We ran MACE-MPA-0 (machine-learned potential) on moissanite-6H (SiC) and found that its V/N is 10.6 Å3/atom. Measurements on it find a volume of 10.36 Å³/atom (6-layer polytype, diffraction).
When BaI2 (P-62m) is calculated with PET-OMAD-S (machine-learned potential), the V/N is 40.2 Å3/atom. In experiments on BaI2 (Pnma), the volume is 42.18 Å³/atom (diffraction).
When NaLi2Bi3S6 (C2/m) is calculated with PBE, the V/N is 22.7 Å3/atom.
We ran LDA on In2AlSb3 (I-4m2) and found that its V/N is 32.0 Å3/atom.
We ran r2SCAN on MnSiN2 (Pna21) (no spin) and found that its V/N is 9.6 Å3/atom. When MnSiN2 (Pna21) is measured, the volume is 10.83 Å³/atom (diffraction).
When rutile SnO2 is calculated with PBEsol+D3, the V/N is 12.4 Å3/atom. As measured, it has a volume of 11.97 Å³/atom (diffraction).
We ran LAK on MoCrAl (I4mm) and found that its V/N is 14.4 Å3/atom.
We ran PET-OMat-S (machine-learned potential) on InBP2 (R3m) (-3% biaxial strain in the (10-10) plane) and found that its V/N is 17.7 Å3/atom.